DFT results

Sn2Sc2Se5 [P-3m1] by DFT (LDA) → average volume per atom 24.3 Å³ per atom
Sc3N [R-3c] by DFT (LDA) → E_form -1.11 eV atom⁻¹
trigonal Hf3SSe5 [P3m1] by DFT (LDA) → E_form -1.39 eV atom⁻¹
tetragonal Sr4Sc4In3Ga [I4mm], uniaxial strain ε = +1% along [110] by optPBE-vdW → average volume per atom 31.6 Å³ per atom
triclinic Cs2H2TeSe [P1] by SevenNet-0+D3(BJ) (machine-learned potential) → average volume per atom 34.5 Å³ per atom
tetragonal Ba4Zr3O10 [I4/mmm] by hybrid DFT (HSE06) → average volume per atom 15.6 Å³ per atom
Sn6SiC [P3m1], +0.75% biaxial strain in the (0001) plane by BEEF-vdW → electronic DOS in a window of about ±0.2 eV centered on the Fermi energy 0.304 states/eV per atom, strain energy 0.758 meV atom⁻¹, average in-plane normal stress (+ tensile, − compressive) 0.595 GPa
orthorhombic Rb3ClIBr [Imm2] by MS1 → theoretical E_gap 4.67 eV
rhombohedral Hf2GaN [R3m] by MACE-MPA-0 (machine-learned potential) → bulk modulus K 141 GPa
tetragonal Ta2AgCu5 [P4/mmm] by DFT-PBEsol → E_form 0.15 eV atom⁻¹
BaGeS2 [Pm] by DFT (r2SCAN) → crystal density 4.292 g cm⁻³, mean nearest-neighbour (NN) spacing 2.544 Å, unit-cell parameter a 4.454 Å, lattice constant b 4.172 Å, c 5.954 Å, lattice angle β of the conventional cell 106.6 deg
cubic Rb2ZnF6 [Fm-3m] by DFT-PBEsol → E_form -2.01 eV atom⁻¹
hexagonal ScNb3Zr2 [P-62m] by r²SCAN-L → average volume per atom 20.7 Å³ per atom
rhombohedral RbSnP [R3m] by DFT (r2SCAN) → E_form -0.42 eV atom⁻¹
V6N2O [P-31m] by DFT-PBEsol → lowest zone-center optical phonon frequency (negative if imaginary) 197.4 cm-1, phonon-limited in-plane resistivity ρab at 300 K 21.80 uOhm cm, phonon resistivity ρph parallel to c at T = 300 K 17.53 uOhm cm, electron-phonon coupling constant λ 0.440, electron mean free path at 300 K 4.384 nm
hexagonal LuIr [P63/mmc] by PET-OMat-S (machine-learned potential) → elastic stiffness coefficient c44 43.79 GPa, νH 0.341, polycrystalline P-wave velocity 3.558 km/s, polycrystalline transverse sound velocity 1.748 km/s, Debye temperature ΘD from the average sound velocity 208.8 K; vs expt.: LuIr (cubic, CsCl type, Pm-3m): Debye temperature = 254.7 K (calorimetric, relaxation calorimetry)
chalcopyrite ZnSiN2 by PBEsol on HSE06 bands+SOC → direction-averaged μe at 300 K 393.2 cm²/Vs, electron mobility perpendicular to the c axis at 300 K 441.6 cm²/Vs, c-axis electron mobility at 300 K 296.6 cm²/Vs, 300 K hole mobility μp, avg. over crystal directions 44.86 cm²/Vs, mobility of holes parallel to the basal plane at T = 300 K 46.01 cm²/Vs, c-axis μp at 300 K 42.56 cm²/Vs
trigonal YCu3P2 [P-3m1] by DFT-PBEsol → average volume per atom 14.4 Å³ per atom
half-Heusler TiPtGe [F-43m] by hybrid DFT (HSE06) → theoretical E_gap 1.64 eV
rhombohedral Ga4BP4Sb [R3m], under 12 GPa by DFT (LDA) → electronic DOS in a window of about ±0.2 eV centered on the Fermi energy 0.118 states/eV per atom
rhombohedral BaSrNF [R3m] by DFT-PBEsol (remark: doubtful) → reciprocal of the direction-averaged inverse hole effective mass 4.884 m0
rhombohedral Sr3Bi2Se6 [R-3m] by rVV10 → effective mass of electrons 0.21 m0
Ga2NP [P3m1], +1.2% biaxial strain in the (10-10) plane by DFT (r2SCAN) → average volume per atom 15.9 Å³ per atom
cubic KSrAs [F-43m] by DFT (LDA) → bulk modulus K 30 GPa